Computed values

Compound, Space group, Case, Method, Remark, Result, measured
trigonal Cu4Ag3Sn3, P3m1, "-4.5% biaxial strain in (0001), no Poisson relaxation", PBEsol, -, calculated bandgap energy 0.00 eV, -
monoclinic V5Pd, C2/m, -, r2SCAN+rVV10, -, enthalpy of formation -0.13 eV/atom, -
cubic BaCaRuGaO6, F-43m, -, HSE06, not the ground state, calculated bandgap energy 2.07 eV, -
orthorhombic ordered In0.5Al0.5P0.5As0.5, Pmm2, "uniaxial [001] strain of +3%, laterally clamped", r2SCAN+D3(BJ), -, calculated bandgap energy 1.36 eV, -
trigonal NbMoTe4, P-3m1, under biaxial strain of +1% in the (0001) plane, r2SCAN+rVV10, -, average volume per atom 26.9 Å3/atom, -
monoclinic CuZnGaSe3, Cc, -, BEEF-vdW, -, electron band mass 0.06 m_0, -
Ga4NPAs2, P-4m2, -, TASK, -, median ħω of optical transitions 5.457 eV, -
HfZr3O8, I-42m, -0.75% biaxial strain in the (100) plane, HSE06, -, calculated E_g^dir 5.669 eV; median ħω of optical transitions 9.939 eV, -
monoclinic MgGaSiN3, Cc, -, PBEsol, doubtful, direction-averaged hole mass m_h (harmonic mean) 1.307 m_0, -
monoclinic C5H4Br2OS2, C2/c, 2 GPa, HSE06+D3(BJ), -, average volume per atom 13.2 Å3/atom, "C5H4Br2OS2 (C2/c) at ambient pressure: volume 15.00 Å³/atom (100 K, diffraction)"
hexagonal CsY2TlS4, P-6m2, -, PET-MAD-S 1.6 (machine-learned potential), -, enthalpy of formation -1.98 eV/atom, -
cubic LuCu5, -, fixed UCu5 cell, r2SCAN, -, minimum optical phonon frequency ω_min at the Γ point (imaginary modes negative) 95.85 cm-1, -
trigonal AuPbBi, P3m1, -, MACE-MPA-0 (machine-learned potential), -, elastic stiffness coefficient c11 39.95 GPa; elastic stiffness coefficient c12 20.59 GPa; elastic stiffness coefficient c13 8.83 GPa; elastic stiffness coefficient c33 14.42 GPa; elastic stiffness coefficient c44 -0.23 GPa, -
hexagonal MgZrPd2, P63/mmc, -, HSE06, -, bulk modulus B 127 GPa, -
CaAlF6, Fm-3m, -, r2SCAN, -, average volume per atom 16.5 Å3/atom, -
Sc2Ni9Ga, P4/mmm, -2.4% biaxial strain in the (001) plane, PBEsol, -, strain component in the direction normal to (001) 3.026 %, -